Calculated properties

Formula, Space group, Case, Functional, Remark, Result, experiment
K2SrTa2O7, I4/mmm, "neutral O vacancy (site 3 of 3), 24-atom cell", r²SCAN, doubtful, cell spin magnetic moment 0.123 μ_B; highest spin moment of any atom 0.013 μ_B, -
Ag2 Au2 Bi1 Sn1, I4mm, "neutral Au-on-Bi antisite (AuBi), 30-site supercell", SG4, -, D(E) averaged from about 0.4 eV below to about 0.4 eV above EF 0.357 states/eV per atom, -
Ge4 S1 Se2 Te1, Pm, -, r2SCAN+rVV10+SOC, -, harmonic average of the effective mass of holes over crystal directions 1.038 m0, -
B2 K1 O6 Ta1, Pmn21, "neutral B vacancy (VB), relative to the pure elements, supercell of 40 atoms", MACE-MPA-0 (machine-learned potential), -, formation energy E_f 8.19 eV, -
Ca2 Cu4 Mg1, I4/mcm, "Sc dopant on a Mg site (ScMg), 1 out of 4", HSE, -, D(E) averaged from about 0.4 eV below to about 0.4 eV above EF 0.442 states/eV per atom, -
inverse trirutile Cr2WO6 (100), -, 6.8 Å thick film, PBEsol+DMFT, not the ground state, theoretical Eg 1.23 eV, -
Zr4Cu2Au2AlGa3, Cmm2, -, r²SCAN, -, theoretical Eg 0.00 eV, -
Ca1 Mg2 Zn9, C2/m, "neutral Zn vacancy (VZn) (site 2 of 3), 36-site supercell", r²SCAN, -, D(E) averaged from about 0.4 eV below to about 0.4 eV above EF 0.275 states/eV per atom, -
Mo1 P2 (100), Cmc21, 9.4 Å thick film, WC, doubtful: it includes the strain energy of another functional's geometry, surface energy 2.49 J/m^2, -
Ge3 Si1 Sn3, Imm2, "neutral Sn vacancy (VSn) (site 2 of 6), 28-site supercell", r²SCAN, -, D(E) averaged from about 0.4 eV below to about 0.4 eV above EF 0.186 states/eV per atom, -
Ge4 S4 Sn1 Te1, R3m, -, r²SCAN, doubtful: the gap is so narrow that the bands may be inverted, me* 0.17 m0, -
Ba3 O9 W2, R-3m, "Cs dopant on a Ba site (CsBa) (site 2 of 2), 1 out of 6", vdW-DF2, -, theoretical largest energy gap near the Fermi level 2.892 eV; theoretical energy gap between occupied and unoccupied states 0.000 eV, -
As2 Mn3 O2 Sr2 (100), I4/mmm, 3.9 Å thick film, r²SCAN, -, spin polarization near the Fermi level 4.37 %; highest spin moment of any atom 4.405 μ_B, -
Ag5 Al4 Ni3 Ti4, P-43m, -, r²SCAN, -, crystal density 7.048 g/cc; average nearest-neighbor distance 2.650 Å; a 6.207 Å; avg. distance from Ag to its 8 NNs 2.702 Å; avg. distance from Ni to its 8 NNs 2.666 Å, -
H1 N1 Sr1 (010), Pnma, 7.8 Å thick film, r²SCAN, -, electron affinity (EA) 1.47 eV, -
S2 Se5 Y5, C2/m, "Te dopant on a S site (TeS), 1 out of 6", GGA-PBEsol, -, D(E) averaged from about 0.4 eV below to about 0.4 eV above EF 0.212 states/eV per atom, -
SrCuNiF6, C2, -, MACE-MPA-0 (machine-learned potential), without LO-TO splitting, highest optical phonon frequency at Γ 435 cm^-1, -
Hf3 S5 Te3 Zr1, P3m1, "neutral native S interstitial (S(i)), 48-site supercell", rev-vdW-DF2, -, D(E) averaged from about 0.4 eV below to about 0.4 eV above EF 0.214 states/eV per atom, -
orthorhombic TlO4Cl, Pnma, "(001) surface, 11.2 Å film", GGA-PBEsol, -, theoretical Eg 4.79 eV, -
Co1 Cu4 Ni1 (11-20), P3m1, 5.0 Å thick film, GGA-PBEsol, -, average nearest-neighbor distance 2.394 Å; slab thickness between the outermost nuclei 3.638 Å; smallest interatomic separation 2.305 Å, -
In1 Ni5 Te1, P4/mmm, "Se dopant on a Te site (SeTe), 1 out of 4", r²SCAN, -, D(E) averaged from about 0.4 eV below to about 0.4 eV above EF 0.591 states/eV per atom, -
RbLiO, Pnma, -, HSE, -, theoretical Eg 3.92 eV, -
Mo3 S5 Se3 V1, P3m1, "neutral S-on-Mo antisite (S(Mo)) (site 1 of 3), 36-site supercell", r2SCAN+D3(BJ), -, D(E) averaged from about 0.4 eV below to about 0.4 eV above EF 0.219 states/eV per atom; spin polarization near the Fermi level -20.23 %; cell spin magnetic moment 2.858 μ_B; highest spin moment of any atom 0.944 μ_B, -
Pt3 Si2 Sr1, P6/mmm, "In dopant on a Si site (InSi), 1 out of 12", r²SCAN, -, D(E) averaged from about 0.4 eV below to about 0.4 eV above EF 0.457 states/eV per atom, -
epsilon-InSe, P-6m2, "Cr substituting for Se (site 1 of 2), 1 in 16", DD-RSH-CAM, "doubtful: the moment doesn't fit the electron count, so bands are partly filled on this k-mesh", theoretical largest energy gap near the Fermi level 0.352 eV; theoretical energy gap between occupied and unoccupied states 0.000 eV; cell spin magnetic moment 4.5 μ_B; highest spin moment of any atom 4.213 μ_B, "undoped InSe (P-6m2): band gap = 1.31 eV (4 K, near-band-edge photoluminescence peak)"
ordered Ge0.5Si0.5O2, P2221, "neutral O vacancy (VO) (next to 2 Si), relative to the pure elements, supercell of 24 atoms", HSE, -, formation energy E_f 5.58 eV, -
Cl1 Cs1 F2 (001), Pnnm, 9.7 Å thick film, GGA-PBEsol, -, theoretical smallest direct gap 3.605 eV, -
Hf2 Ir1 Pd1 (010), Cmcm, 9.6 Å thick film, optB88-vdW, -, D(E) averaged from about 0.2 eV below to about 0.2 eV above EF 0.936 states/eV per atom, -
TlSe-type InGaTe2, I4/mcm, "Co substituting for In, 1 in 8", PBEsol+DMFT, -, highest long-lived on-site d-electron moment in the paramagnetic (PM) phase 1.977 μ_B; maximum instantaneous local moment of a d shell 1.995 μ_B, -
S4 Sn1 Ta1, C2/m, "two-dimensional (2D) nanosheet, 2-layer slab", rev-vdW-DF2, doubtful, vacuum work function 5.96 eV, -
Sr2Pd4CuSi3, P-4m2, "neutral Sr vacancy, 30-atom cell, from the pure elements", HSE, doubtful: it includes the strain energy of another functional's geometry, formation energy E_f 3.33 eV, -
BaSrHfNbO6, F-43m, "N substituting for O, 1 in 24", r²SCAN, -, D(E) averaged from about 0.4 eV below to about 0.4 eV above EF 0.207 states/eV per atom, -